Computed values

Crystal & Symmetry & Case & Method & Remark & Result & observed \\
\hline
α-LiBi & - & - & RPBE & - & lattice parameter along the a axis 3.399 Å; c-axis length 4.296 Å & a = 3.361, c = 4.24 Å (α, L1_0) \\
Li$_2$AgIn & F-43m, no. 216 & - & r2SCAN & - & lattice parameter along the a axis 6.545 Å & a = 6.572 Å (diffraction) \\
polar orthorhombic (Pca21) HfO$_2$ with Ba on 3.12% of the cation sites and compensating vacancies on 1.56% of the O sites & - & (001) film at 0% biaxial strain, one quasi-random Hf31BaO63 cell & PBEsol & not checked against measurements & unit-cell edge length a 5.249 Å; b lattice parameter 5.020 Å; unit-cell parameter c 5.069 Å & - \\
polar orthorhombic (Pca21) HfO$_2$ with Sc on 6.25% of the cation sites and compensating vacancies on 1.56% of the O sites & - & (111) film at 0% biaxial strain, one quasi-random Hf30Sc2O63 cell & LDA & not checked against measurements & unit-cell edge length a 5.171 Å; b lattice parameter 4.973 Å; unit-cell parameter c 5.017 Å & - \\
rutile-structured TiO$_2$ with 1 beryllium substituted for titanium and 2 interstitially incorporated hydrogen per 8 formula units & - & lowest arrangement found, stress-free, space group P1, the ideal rutile cell's axes a ≤ b & r2SCAN+rVV10 & not checked against measurements; the rutile cell is partly reconstructed & unit-cell edge length a 4.580 Å; b-axis lattice constant 4.703 Å; c-axis length 2.931 Å; volume per formula unit 31.56 Å^3; maximum lattice angle deviation from 90° 0.6 degrees & - \\
Sc-doped wurtzite GaN with Sc on 25% of cation sites & - & (0001) film at -1% biaxial strain, one quasi-random Ga36Sc12N48 cell & r2SCAN & not checked against measurements & unit-cell edge length a 3.240 Å; unit-cell parameter c 5.251 Å & - \\
B19 AuCd & Pmma & axes b < a < c & r2SCAN & - & lattice parameter along the a axis 4.793 Å; b lattice parameter 3.190 Å; c-axis length 4.918 Å & a = 4.764, b = 3.154, c = 4.864 Å (diffraction, on the paper's own axes) \\
anatase-phase TiO$_2$ in which 2 Ga and 1 W replace Ti atoms in a cell of 8 formula units & - & lowest arrangement found, stress-free, space group Cm, the ideal anatase cell's axes a ≤ b & LDA & not checked against measurements & unit-cell edge length a 3.731 Å; b-axis lattice constant 3.749 Å; c-axis length 9.609 Å; volume per formula unit 33.60 Å^3; maximum lattice angle deviation from 90° 0.2 degrees & - \\
CsCl-type LiPb & - & - & PBEsol & the lattice has imaginary phonons at 295 K in one or more functionals & lattice parameter along the a axis 3.512 Å & a = 3.561 Å (B2) \\
polar orthorhombic (Pca21) HfO2 with In on 6.25% of the cation sites and compensating vacancies on 1.56% of the O sites & - & (001) film at 0% biaxial strain, one quasi-random Hf30In2O63 cell & r2SCAN & not checked against measurements & unit-cell edge length a 5.248 Å; b lattice parameter 5.040 Å; unit-cell parameter c 5.077 Å & - \\
zinc and hafnium co-doped GaN, rocksalt phase, at 8.33% and 8.33% of the cation sites, respectively & - & stress-free, one quasi-random Ga40Zn4Hf4N48 cell & r2SCAN & not checked against measurements & unit-cell edge length a 4.268 Å & - \\
cubic rocksalt (B1) Al$_{0.67}$Sc$_{0.33}$N with 16.7% indium substitution on the cation sublattice & - & stress-free, one quasi-random Al24Sc16In8N48 cell & LDA & not checked against measurements & unit-cell edge length a 4.283 Å & - \\
polar orthorhombic (Pca21) ZrO$_2$ with In on 6.25% of the cation sites and compensating vacancies on 1.56% of the O sites & - & (001) film at +2% biaxial strain, one quasi-random Zr30In2O63 cell & LDA & not checked against measurements & unit-cell edge length a 5.316 Å; b lattice parameter 5.125 Å; unit-cell parameter c 4.983 Å & - \\
wurtzite GaN co-doped with Zn (16.7% of cation sites) and Hf (16.7% of cation sites) & - & stress-free, one quasi-random Ga32Zn8Hf8N48 cell & HSE06 & not checked against measurements & unit-cell edge length a 3.271 Å; unit-cell parameter c 5.222 Å & - \\
wurtzite GaN with Gd on 8.33% of the cation sites & - & (0001) film at -2% biaxial strain, one quasi-random Ga44Gd4N48 cell & PBEsol & not checked against measurements & unit-cell edge length a 3.174 Å; unit-cell parameter c 5.297 Å & - \\
layered hexagonal phase of AlN with an indium cation fraction of 33.3%, constrained to stay flat & - & clamped to the wurtzite phase's (0001) plane at +3% biaxial strain, one quasi-random Al32In16N48 cell & r2SCAN+rVV10 & not checked against measurements & unit-cell edge length a 3.339 Å; unit-cell parameter c 4.652 Å & - \\
LaPd$_2$Ga$_2$ & P4/nmm, no. 129 & - & r2SCAN & a lower, magnetic state may exist & lattice parameter along the a axis 4.430 Å; c-axis length 9.995 Å & - \\
rhodium metal & Fm-3m, no. 225 & - & RPBE & - & lattice parameter along the a axis 3.853 Å & a = 3.79 Å (fcc) \\
rock salt ZnO with Cd on 16.7% of the cation sites & - & stress-free, one quasi-random Zn40Cd8O48 cell & LDA & not checked against measurements & unit-cell edge length a 4.293 Å & - \\
Zn-V co-doped h-BN-like AlN (25% Zn, 12.5% V of cation sites), constrained to be planar & - & stress-free, one quasi-random Al30Zn12V6N48 cell & PBEsol & not checked against measurements & unit-cell edge length a 3.316 Å; unit-cell parameter c 4.312 Å & - \\
Pt$_2$CuIn & P4/mmm, no. 123 & - & PBEsol & - & lattice parameter along the a axis 4.009 Å; c-axis length 3.775 Å & - \\
L11 PtCu & R-3m & - & RPBE & - & lattice parameter a (hexagonal setting) 2.757 Å; lattice parameter c (hexagonal setting) 13.073 Å & - \\
Hf2CuSi4 & Cmcm & axes c < a < b & r2SCAN & - & lattice parameter along the a axis 3.662 Å; b lattice parameter 32.514 Å; c-axis length 3.650 Å & - \\
Lu-doped wurtzite AlN with Lu on 33.3% of cation sites & - & (0001) film at +3% biaxial strain, one quasi-random Al32Lu16N48 cell & r2SCAN & not checked against measurements & unit-cell edge length a 3.415 Å; unit-cell parameter c 4.949 Å & - \\